Calculated properties

formula, space group, observed, theory, remark, result
FeNiGe2O6, R-3, -, MACE-MPA-0 (machine-learned potential), not the ground state, second-order elastic constant C44 15.68 GPa
La2AsO2, #139, -, SevenNet-l3i5 (machine-learned potential), -, second-order elastic constant C44 19.37 GPa; Poisson's ratio (Voigt–Reuss–Hill average) 0.281; polycrystalline P-wave velocity 3.871 km s⁻¹; v_t (polycrystal) 2.135 km s⁻¹; Debye temperature from elastic constants 256.5 K
FeRuBi2O6, #146, -, MACE-MPA-0 (machine-learned potential), -, second-order elastic constant C44 45.67 GPa; Poisson's ratio (Voigt–Reuss–Hill average) 0.329; polycrystalline P-wave velocity 4.280 km s⁻¹; v_t (polycrystal) 2.161 km s⁻¹; Debye temperature from elastic constants 306.8 K
GaAs, R-3m, "GaAs (F-43m): Poisson's ratio 0.25, microindentation hardness 721 kgf/mm², or 7.07 GPa, longitudinal speed of sound 5.15 km/s (acoustic velocity for backward Brillouin scattering), transverse speed of sound 3.35 km/s (300 K), Debye temperature 344 K (0 K)", GFN1-xTB (tight binding), -, "second-order elastic constant C44 25.77 GPa; Poisson's ratio (Voigt–Reuss–Hill average) 0.280; hardness (Vickers, empirical estimate) 3.883 GPa; polycrystalline P-wave velocity 4.223 km s⁻¹; v_t (polycrystal) 2.335 km s⁻¹; Debye temperature from elastic constants 263.3 K"
GaCoFe2, #123, -, PET-OMat-S (machine-learned potential), -, second-order elastic constant C44 93.19 GPa; Poisson's ratio (Voigt–Reuss–Hill average) 0.313
GeS, #160, -, MACE-MPA-0 (machine-learned potential), -, second-order elastic constant C44 30.75 GPa; Poisson's ratio (Voigt–Reuss–Hill average) 0.306; polycrystalline P-wave velocity 4.191 km s⁻¹; v_t (polycrystal) 2.215 km s⁻¹; Debye temperature from elastic constants 267.1 K
Ga3As2Bi, #119, -, PET-OMAD-S+D3(BJ) (machine-learned potential), -, second-order elastic constant C44 36.39 GPa; Poisson's ratio (Voigt–Reuss–Hill average) 0.290; polycrystalline P-wave velocity 3.852 km s⁻¹; v_t (polycrystal) 2.094 km s⁻¹; Debye temperature from elastic constants 239.2 K
fcc Pt, -, "C44 76 GPa (fcc), Poisson's ratio 0.38 (polycrystal, 295 K), longitudinal speed of sound 4.15 km/s, transverse speed of sound 1730 m/s (293 K), Debye temperature 240 K (fcc)", GGA-PBE, -, second-order elastic constant C44 69.83 GPa; Poisson's ratio (Voigt–Reuss–Hill average) 0.391; polycrystalline P-wave velocity 3.994 km s⁻¹; v_t (polycrystal) 1.689 km s⁻¹; Debye temperature from elastic constants 227.2 K
PtIn2, Fm-3m, -, GGA-PBEsol, -, second-order elastic constant C44 32.64 GPa
TiHfC2, R3m, -, SevenNet-0 (machine-learned potential), -, second-order elastic constant C44 32.66 GPa; Poisson's ratio (Voigt–Reuss–Hill average) 0.411; polycrystalline P-wave velocity 5.423 km s⁻¹; v_t (polycrystal) 2.104 km s⁻¹; Debye temperature from elastic constants 290.2 K
AgNaClBr, #160, -, PET-MAD-S 1.6 (machine-learned potential), -, second-order elastic constant C44 12.68 GPa; Poisson's ratio (Voigt–Reuss–Hill average) 0.349; polycrystalline P-wave velocity 3.392 km s⁻¹; v_t (polycrystal) 1.632 km s⁻¹; Debye temperature from elastic constants 190.5 K
GaIn5As5Sb, #156, -, PET-MAD-S 1.6 (machine-learned potential), -, "second-order elastic constant C44 22.39 GPa; Poisson's ratio (Voigt–Reuss–Hill average) 0.293; hardness (Vickers, empirical estimate) 3.932 GPa; polycrystalline P-wave velocity 4.008 km s⁻¹; v_t (polycrystal) 2.170 km s⁻¹; Debye temperature from elastic constants 235.9 K"
cristobalite-type BAsO4, #82, -, MACE-MPA-0 (machine-learned potential), -, second-order elastic constant C44 48.57 GPa; Poisson's ratio (Voigt–Reuss–Hill average) 0.159; polycrystalline P-wave velocity 5.491 km s⁻¹; v_t (polycrystal) 3.497 km s⁻¹; Debye temperature from elastic constants 495.4 K
ordered In0.4Ga0.6P0.2Sb0.8, #160, -, PET-MAD-S 1.6 (machine-learned potential), -, "second-order elastic constant C44 23.58 GPa; Poisson's ratio (Voigt–Reuss–Hill average) 0.274; hardness (Vickers, empirical estimate) 3.817 GPa; polycrystalline P-wave velocity 3.885 km s⁻¹; v_t (polycrystal) 2.169 km s⁻¹; Debye temperature from elastic constants 232.5 K"
FeCo3, #221, -, GGA-PBEsol, -, second-order elastic constant C44 148.7 GPa; maximum spin magnetic moment on a single atom 2.484 μB; Poisson's ratio (Voigt–Reuss–Hill average) 0.308; polycrystalline P-wave velocity 6.202 km s⁻¹; v_t (polycrystal) 3.269 km s⁻¹; Debye temperature from elastic constants 495.9 K
NiCo2Ru3, #164, -, SevenNet-0 (machine-learned potential), -, second-order elastic constant C44 34.51 GPa